Within r2SCAN, Pt substituting for Rh (next to 8 Al and 6 Rh) in Rh4CuAl3 (Pmmm) (1 in 16) is found to have a substitution energy of -0.01 eV.

monoclinic In2Ga4TeS3Se2 (Cm) was studied in M06-SX, where its computed band gap equals 2.00 eV.

The (010) surface plane of orthorhombic uranium monosilicide (Pnma) (7.0 Å thin film) was studied in r2SCAN (remark: doubtful), where its work function equals 3.98 eV.

Within HSE06, Mo substituting for Si (Mo_{Si}) (site 1 of 3) in 6H-silicon carbide (4.17% Mo substitution) (remark: doubtful) is found to have a computed widest gap near the Fermi level of 0.931 eV. In experiments on undoped SiC (6-layer polytype, P63mc), the band gap is 3.02 eV (an indirect gap, less the exciton's binding energy, at 4.2 K, by photoluminescence).

Within HSE06, the (110) surface plane of orthorhombic Zr4Co (Ibam) (10.9 Å thin film) (remark: doubtful: it includes the strain energy of another functional's geometry) is found to have a surface energy of 1.28 J/m2.

monoclinic YMn3Al2Ga2O12 (C2/m) was studied in HSE06 (remark: not the ground state), where its transverse speed of sound in a polycrystal equals 4.801 km/s and its elastic Debye temperature equals 749.3 K.

The (101) surface plane of tetragonal CaTaGe (P4/nmm) (3.6 Å thin film) was studied in HSE06, where its density of states within about 0.2 eV of the Fermi level equals 0.682 states/eV per atom.

Within HISS+SOC, the (110) surface plane of cubic MgYHgTl (F-43m) (7.6 Å thin film) (remark: doubtful: it includes the strain energy of another functional's geometry) is found to have a surface energy of 0.80 J/m2.

A (100) film of Ba2In3Bi2 (approximately 12 Å thick, indexed in the ordered unit cell, with Pb on the outermost Bi sites) was studied in LDA, where its work function equals 3.16 eV.

Within PBEsol, orthorhombic CoZnSn (Ama2) is found to have a lowest optical phonon at the zone centre (negative if imaginary) of 89.86 cm⁻¹.

The (001) surface of Si3C (Cmcm) (6.6 Å film) was studied in r2SCAN, where its mean distance to the nearest neighbour equals 1.845 Å, its distance between the film's outermost nuclei equals 4.970 Å and its shortest distance between two atoms equals 1.783 Å.

Al4AsPSb2 (C2) was studied in DSH, where its computed band gap equals 1.83 eV.

Pt substituting for B (Pt_{B}) in chalcopyrite CuBS2 (substituted fraction x = 1/8) was studied in r2SCAN, where its net spin moment of the cell equals 1 μB and its largest spin moment on one atom equals 0.293 μB.

The (110) surface of GaSn2Bi (I-42d) (4.5 Å film) was studied in mBEEF, where its density of states within about 0.2 eV of the Fermi level equals 0.379 states/eV per atom.

Within r2SCAN, tetragonal BeZnCuGaS4 (I-4) is found to have a volume of 17.8 Å³/atom.

The (110) surface plane of orthorhombic barium vanadium sulfide (C2221) (17.2 Å thin film) was studied in r2SCAN, where its surface energy equals 0.23 J/m2.

A sheet of monoclinic NiCuS4 (C2/c) (layer count 1) was studied in r2SCAN, where its work function equals 5.11 eV.

Within r²SCAN+D4, a neutral K vacancy (6-fold site) in K2AuAsS4 (P21/m) (32-atom cell, from the pure elements) is found to have a defect formation energy of 3.90 eV.

Within SCAN+rVV10, a neutral vacancy on the N sublattice (V_{N}) (next to 2 Ti and 4 W) in orthorhombic Ti2TaW3N6 (Pmm2) (24-atom simulation cell) is found to have a density of states within about 0.4 eV of the Fermi level of 0.241 states/eV per atom.

Within LDA, tetragonal Ru6IrAg (P4/mmm) is found to have a density of states within about 0.4 eV of the Fermi level of 1.188 states/eV per atom.

Sc4RuAg (P4/mmm) was studied in HSE06, where its density of states within about 0.4 eV of the Fermi level equals 0.608 states/eV per atom.

Within r2SCAN, a neutral vacancy on the Cu sublattice (V_{Cu}) (site 5 of 5) in orthorhombic SrMgCu10 (Pmmm) (24-atom simulation cell) is found to have a mean outward shift of the defect site's first shell of neighbours of -0.005 Å and a largest shift of a host atom of 0.160 Å.

Sb substituting for Si (Sb_{Si}) in orthorhombic HfWSi (Pnma) (substituted fraction x = 1/8) was studied in r2SCAN, where its substitution energy equals 2.24 eV.

Hf3Zr3CoAl2 (P-62m) was studied in PBEsol+DMFT, where its largest lasting moment of a d shell in the paramagnet equals 0.071 μB, its largest instantaneous moment of a d shell equals 1.443 μB and its mass enhancement of the quasiparticles equals 1.025.